First-principles data

| Formula | Space group | System | Method | Remark | Result | expt. |
|---|---|---|---|---|---|---|
| Hf-Co-Rh-Zn compound Hf8CoRhZn2 | I4/mmm, #139 | - | MACE-MPA-0 (machine-learned potential) | - | transverse wave speed cT in a polycrystalline solid 1.969 km/s; θD from the mean sound velocity 246.4 K | - |
| beryllium zinc sulfide (BeZn3S4) | R3m, #160 | - | hybrid DFT (HSE06) | - | calculated bandgap 3.86 eV | - |
| barium hexafluoroplumbate(IV) | R-3, #148 | strained +2.25% in shear between [1-100] and [0001] | WC | - | calculated bandgap 3.38 eV | - |
| lanthanum nickel zinc carbide (La2NiZnC) | P4/mmm, #123 | - | PET-OMat-S (machine-learned potential) | - | bulk modulus B0 80 GPa | - |
| Ni2B | I4/mcm | - | HSE03 | - | density of states within about 0.2 eV of the Fermi energy 0.409 states/eV per atom | - |
| ordered MoAs0.5P0.5 | Pmc21, #26 | - | AM05 | - | volume 14.9 Å³/atom | - |
| ordered Ga0.5Al0.5Bi | I-42d, #122 | - | DFT (r2SCAN) | - | volume 32.2 Å³/atom | - |
| ordered Ba0.5Sr1.5Zn | P4mm, #99 | +2% strain applied along the [001] axis | DFT (PBEsol) | - | frequency of the lowest Γ-point optical mode (negative values denote imaginary frequencies) 30.39 1/cm | - |
| vanadium gallium germanide (V4GaGe) | P4/mmm, #123 | - | vdW-DF-cx | - | density of states within about 0.2 eV of the Fermi energy 0.781 states/eV per atom | - |
| ordered TlCd0.5Zn0.5F3 | P4/mmm, #123 | - | DFT-LDA | - | electron effective mass 0.48 mₑ | - |
| scandium vanadium fluoride (ScVF6) | Fm-3m, #225 | - | LDA+U | doubtful: the run may have ended in a false, metastable or unconverged electronic or spin state | density of states within about 0.4 eV of the Fermi energy 0.486 states/eV per atom | - |
| Ba1 F4 Ge1 | Amm2, #38 | - | DFT-LDA | - | mean high-frequency relative permittivity 2.646; isotropically averaged refractive index n(λ → ∞) 1.627 | - |
| 1T-hafnium disulphide | - | +0.5% (0001) biaxial strain | r²SCAN+D3(BJ) | - | lattice parameter a 3.638 Å; lattice parameter c 5.851 Å; ρ 6.007 g/cc; average nearest-neighbor distance 2.538 Å; minimum first-shell coordination distance d_min of S 2.538 Å; longest S–X distance (X = first-shell neighbor) 2.538 Å | unstrained HfS2 (1T layered, P-3m1): a = 3.63, c = 5.86 Å; unstrained HfS2 (hexagonal, P-3m1): density 6 g/cm³ |
| calcium pyrotantalate | Fd-3m, #227 | - | hybrid DFT (HSE06) | - | calculated bandgap 3.77 eV | - |
| CsCl-type PdCu | - | -1.5% (111) biaxial strain | DFT (PBEsol) | - | density of states within about 0.2 eV of the Fermi energy 0.937 states/eV per atom; avg. Fermi velocity vF 3.229 10⁵ m/s; strain energy 6.754 meV/atom; average in-plane stress (tensile positive) -5.666 GPa | - |
| gurimite (barium orthovanadate) | - | at 8 gigapascals | DFT (PBEsol) | - | frequency of the lowest Γ-point optical mode (negative values denote imaginary frequencies) 45.30 1/cm; mean high-frequency relative permittivity 4.256; isotropically averaged refractive index n(λ → ∞) 2.063; optical anisotropy Δn (ne − no) 0.014 | - |
| LiScSn2O6 | R3 | +2.4% uniaxial strain along [0001], other dimensions held | DFT (PBEsol) | - | frequency of the lowest Γ-point optical mode (negative values denote imaginary frequencies) 150.4 1/cm | - |
| Mg-Ti-Pt-Zn compound MgTiPtZn | F-43m, #216 | - | hybrid DFT (HSE06) | - | calculated bandgap 0.00 eV | - |
| Li-Mg-Zn-Al compound LiMgZn3Al | R3m, #160 | - | DFT (r2SCAN) | - | volume 16.1 Å³/atom | - |
| ordered Mg0.6Zn0.4Se | R-3m, #166 | - | DFT (PBEsol) | - | hole conductivity effective mass (directional harmonic mean) 0.552 mₑ; G_Hill 38.05 GPa; Young's modulus E in the Hill approximation 96.83 GPa; C11 123.8 GPa; C12 48.15 GPa | - |
| zirconium orthogermanate | Cmmm, #65 | - | DFT (r2SCAN) | - | volume 11.1 Å³/atom | ZrGeO4 (I41/a): volume 10.41 Å³/atom (diffraction) |
| silicon dioxide | I41/amd, #141 | - | DFT (PBEsol) | - | bulk modulus B0 237 GPa | SiO2 (amorphous): bulk modulus 38 GPa (293 K) |
| ordered In0.25Al0.75P0.75Sb0.25 | Pmm2, #25 | - | DFT (PBEsol) | doubtful | electron effective mass 0.30 mₑ | - |
| Ir-Pt-Al compound IrPtAl2 | P4/mmm, #123 | - | optPBE-vdW | - | bulk modulus B0 204 GPa | - |